{"compound": "RuCu2Ni", "space_group": "P4/mmm", "method": "PBE", "density [g/cm³]": 9.622, "mean distance to the nearest neighbour [Å]": 2.538, "lattice constant a [Å]": 3.589, "lattice constant c [Å]": 3.843, "mean distance from the Ru site to its 12 nearest neighbours [Å]": 2.599}
{"compound": "LiCuSb", "space_group": "P63mc", "method": "PBEsol", "formation energy [eV per atom]": -0.28}
{"compound": "rock salt ZrN", "space_group": "Fm-3m", "system": "biaxially strained by +2% in the (001) plane, cell otherwise fixed", "method": "PBEsol", "lowest optical phonon at the zone centre (negative if imaginary) [cm⁻¹]": 445.1}
{"compound": "Zn2HgCd3Te6", "space_group": "P3m1", "method": "PET-MAD-S 1.6 (machine-learned potential)", "remark": "without LO-TO splitting", "highest zone-center phonon frequency [cm⁻¹]": 191}
{"compound": "ZrLu3Te4", "space_group": "Pm-3m", "method": "r2SCAN", "volume [Å³ per atom]": 26.8}
{"compound": "InLiCl2", "space_group": "P4/mmm", "method": "PBEsol", "formation energy [eV per atom]": -1.15}
{"compound": "Si", "space_group": "P63/mmc", "method": "PBEsol", "density of states within about 0.2 eV of the Fermi level [states/eV per atom]": 0.405}
{"compound": "ZrWN2O2", "space_group": "Cm", "method": "PBE", "mean electron effective mass [electron masses]": 1.56}
{"compound": "face-centered cubic Co", "method": "SevenNet-0 (machine-learned potential)", "bulk modulus [GPa]": 123, "experiment": "bulk modulus = 182 GPa (300 K)"}
{"compound": "W2SeTe3", "space_group": "P-6m2", "method": "LDA", "shear modulus (Hill average) [GPa]": 43.87, "Young's modulus (Hill average) [GPa]": 104.8, "elastic constant C11 [GPa]": 170.2, "elastic constant C12 [GPa]": 32.94, "elastic constant C13 [GPa]": 19.49}
{"compound": "AlGa5In2N8", "space_group": "P3m1", "method": "PET-OMAD-S (machine-learned potential)", "volume [Å³ per atom]": 12.3}
{"compound": "CdSiMoO6", "space_group": "P312", "method": "vdW-DF-C09", "lowest optical phonon at the zone centre (negative if imaginary) [cm⁻¹]": -51.04}
{"compound": "MoW2O9", "space_group": "Cmmm", "system": "under biaxial strain of +2.4% in the (001) plane", "method": "PBE", "energy relative to the unstrained cell [meV/atom]": 22.84, "mean in-plane stress, positive in tension [GPa]": 9.575}
{"compound": "CuKRbBr4", "space_group": "I-4m2", "method": "r2SCAN", "net magnetic moment [μB per atom]": 0.14}
{"compound": "Ta2ZrTi2Si5", "space_group": "R3m", "method": "PET-OMAD-S (machine-learned potential)", "shear modulus (Hill average) [GPa]": 45.51, "Young's modulus (Hill average) [GPa]": 122.4, "elastic constant C11 [GPa]": 198.1, "elastic constant C12 [GPa]": 82.20, "elastic constant C13 [GPa]": 119.0, "elastic constant C33 [GPa]": 145.6}
{"compound": "Cs2ClBr", "space_group": "P4/mmm", "system": "-1.5% biaxial strain in the (001) plane", "method": "PBEsol", "lowest optical phonon at the zone centre (negative if imaginary) [cm⁻¹]": 36.96, "mean electronic relative permittivity": 3.132, "long-wavelength refractive index (mean over directions)": 1.770, "birefringence (extraordinary less ordinary index)": 0.007}